AlIn3NSb3 (space group No. 160), C_N, biaxially strained by +1.2% in the ordered crystal's own (0001) plane, 1 out of 4 | r²SCAN+SOC (remark: doubtful: it includes the strain energy of another functional's geometry) | substitution energy: 1.47 eV
BaPtSi3 (space group I4mm), Ca substituting for Ba, 1 in 5 | DFT-PBEsol | density of states within about 0.4 eV of the Fermi level: 0.315 states/eV per atom
Hg3O2Cl2 (space group No. 14) | DFT-PBE | shortest distance between two atoms: 2.082 Å
ordered In0.5Ga0.5Se (space group No. 164), 2D form, 3-layer stack | MACE-MPA-0+D3(BJ) (machine-learned potential) | cleavage energy: 0.31 J/m²
(100) Li2LuCl5 surface (space group No. 87), 12.1-Å-thick slab | DFT-PBE | ionization energy: 7.24 eV
Sr2CrO4Cl (space group No. 57), C_i⁰, 32-atom supercell | DFT (r2SCAN) | largest shift of a host atom: 0.956 Å
(100) LaNi2P2 surface (space group No. 139), 4.0-Å-thick slab | DFT-PBE | density of states within about 0.2 eV of the Fermi level: 0.570 states/eV per atom
SnPt2SSe5 (space group No. 8), 2D form, 1L | PBE+D3(BJ) | cleavage energy: 0.49 J/m²
ordered Mg0.4Cd0.4Hg0.2Te0.6Se0.4 (space group No. 5) | DFT (r2SCAN) | electron effective mass: 0.14 electron masses
(11-20) ordered Mg0.75Zn0.25O surface (space group No. 166), 6.0-Å-thick slab | PBE+D3(BJ) | ionization energy: 4.49 eV
CuPt-ordered In0.5Ga0.5P (space group No. 160) | DFT-PBEsol | calculated smallest direct gap: 0.496 eV; vs experiment: band gap 1.8 eV (CuPt-ordered, 298 K, approximate, spontaneously ordered sample)
stishovite (SiO2) (space group P42/mnm), neutral O vacancy, 24-atom cell, Si-rich | r²SCAN+rVV10 (remark: doubtful: it includes the strain energy of another functional's geometry) | formation energy: 2.60 eV
ordered Hg0.5Cd0.5Se0.5Te0.375S0.125 (space group No. 44) | DFT-PBE | volume: 32.1 Å³ per atom
GeSi2N4 (space group No. 6), V_N⁰ (site 5 of 8), 28-atom supercell | DFT-PBEsol | calculated widest gap near the Fermi level: 1.463 eV | calculated gap between filled and empty levels: 0.000 eV
ZrSiC2 (space group No. 160) | rSCAN | calculated widest gap near the Fermi level: 1.267 eV | calculated gap between filled and empty levels: 1.267 eV
GaSb (space group I-4m2), (100) surface, 10.9 Å film | DFT (LDA) | work function: 4.56 eV; vs experiment: GaSb (F-43m): work function 4 eV (single crystal, (100) face, p-type)
cadmium selenochromite (CdCr2Se4) (space group No. 141), Cl_Se, 1 out of 16 | DFT-PBEsol (remark: doubtful: the moment doesn't fit the electron count, so bands are partly filled on this k-mesh) | net spin moment of the cell: 24.89 μB | largest spin moment on one atom: 3.136 μB
gallium monophosphide (GaP), (110) surface plane, 17.5-Å-thick slab | SevenNet-0 (machine-learned potential) | surface energy: 0.69 J/m²; vs experiment: surface energy 1.5 J/m² (single crystal, (110) face, indentation bend fracture)
CdZnP2S6 (space group C2), neutral P vacancy, 30-atom cell, from the pure elements | MACE-MPA-0+D3(BJ) (machine-learned potential) | formation energy: 2.04 eV
ordered Cd0.75Hg0.25Se0.25Te0.75 (space group No. 160) | DFT-PBE (remark: doubtful: it includes the strain energy of another functional's geometry) | formation energy: -0.38 eV per atom
2H-TaS2 (space group P63/mmc), sheet, 2 layers | DFT (LDA) | work function: 6.20 eV; vs experiment: TaS2 (P63/mmc): work function 5.6 eV
β-Mn2V2O7 (space group C2/m) | DFT (r2SCAN) (remark: not the ground state) | formation energy: -2.43 eV per atom
TaSbO5 (space group No. 6), H_i⁰, 28-atom supercell | DFT (LDA) | net spin moment of the cell: 1 μB | largest spin moment on one atom: 0.343 μB
LiGaO2 (space group P4/mmm), (110) surface, 8.5 Å film | RPBE+D3 | calculated band gap: 0.80 eV; vs experiment: bulk LiGaO2 (Pna21): band gap 5.2 eV
(111) cubic dimagnesium germanide surface, 3.7-Å-thick slab | WC | ionization energy: 3.58 eV
(110) zinc-blende boron monophosphide surface (space group No. 216), 9.6-Å-thick slab | DFT-PBE | surface energy: 1.95 J/m²
CrAlO2Cl2 (space group No. 25) | DFT-PBE | largest spin moment on one atom: 3.064 μB
(110) thortveitite-type indium pyrosilicate surface, 15.7-Å-thick slab | DFT-PBE | calculated band gap: 2.20 eV
MgZn5O6 (space group No. 156) | DFT-PBE | hole mass (harmonic mean over directions): 0.606 m_e
(110) ordered Sr0.5Ca0.5Te surface (space group No. 123), 16.2-Å-thick slab | HSE06@PBE | calculated smallest direct gap: 2.622 eV
C15 HfFe2, Hf_Fe⁰, 24-atom supercell | DFT (r2SCAN) | density of states within about 0.4 eV of the Fermi level: 0.522 states/eV per atom | spin polarisation near the Fermi level: 2.49 % | net spin moment of the cell: 25.9 μB | largest spin moment on one atom: 2.405 μB
FePt4Ni3 (space group No. 115) | DFT (LDA) | magnetic moment: 0.72 μB per atom